{"formula": "Ti3VWC5", "sg": "R3m, #160", "xc": "SCAN+rVV10", "DOS within ~0.4 eV of EF [states/eV per atom]": 0.347}
{"formula": "V4AuAlC2", "sg": "P-6m2", "xc": "r²SCAN", "calculated energy gap [eV]": 0.00}
{"formula": "CaRh2GeP", "sg": "I4mm", "case": "(100) surface, 10.1 Å film", "xc": "rVV10", "remark": "doubtful: it includes the strain energy of another functional's geometry", "γ_surf [J m⁻²]": 1.37}
{"formula": "LiH3O2", "sg": "C2/m, #12", "xc": "rev-vdW-DF2", "V/N [A^3/atom]": 7.5, "measured": "volume = 7.59 Å³/atom (diffraction)"}
{"formula": "PdPb2", "sg": "I4/mcm", "xc": "MACE-MPA-0 (machine-learned potential)", "VRH shear modulus G [GPa]": 17.89, "E_Hill [GPa]": 48.92, "elastic stiffness coefficient c11 [GPa]": 87.57, "elastic stiffness coefficient c12 [GPa]": 55.09, "elastic stiffness coefficient c13 [GPa]": 45.38, "elastic stiffness coefficient c33 [GPa]": 86.25}
{"formula": "Ca4Zr3TaN8", "sg": "R-3m, #166", "case": "Hf-for-Zr substitution (HfZr), site fraction 1/6", "xc": "r²SCAN", "remark": "doubtful", "substitutional energy [eV]": -0.16}
{"formula": "ZrReSe4", "sg": "C2/m, #12", "case": "2D sheet, 2L", "xc": "rVV10", "remark": "doubtful: the cells may differ in a second way, such as a distortion that only some of them made, so their differences needn't come from the stated change", "cleavage energy [J m⁻²]": 0.45}
{"formula": "SnO2", "sg": "P6_322, #182", "xc": "DD-RSH-CAM", "calculated energy gap [eV]": 6.39, "measured": "SnO2 (tetragonal, P42/mnm): band gap = 3.6 eV"}
{"formula": "Fe5Co3B8", "sg": "Pm", "xc": "HSE03", "DOS within ~0.4 eV of EF [states/eV per atom]": 0.286, "spin polarization around the Fermi energy [%]": -25.29, "maximum local spin moment [μ_B]": 2.623}
{"formula": "TaV2W3", "sg": "P4/mmm", "case": "Re substituting for W (next to 8 V and 6 W), 1 in 12", "xc": "r²SCAN", "DOS within ~0.4 eV of EF [states/eV per atom]": 0.738}
{"formula": "Au2SnSb2", "sg": "R-3m, #166", "case": "neutral Cu in an interstitial position (Cu_i), 35-site supercell", "xc": "HSE", "DOS within ~0.4 eV of EF [states/eV per atom]": 0.412}
{"formula": "SrVO3", "sg": "P21/m", "case": "(010) surface, 7.9 Å film", "xc": "HSEsol", "ionization potential [eV]": 4.62}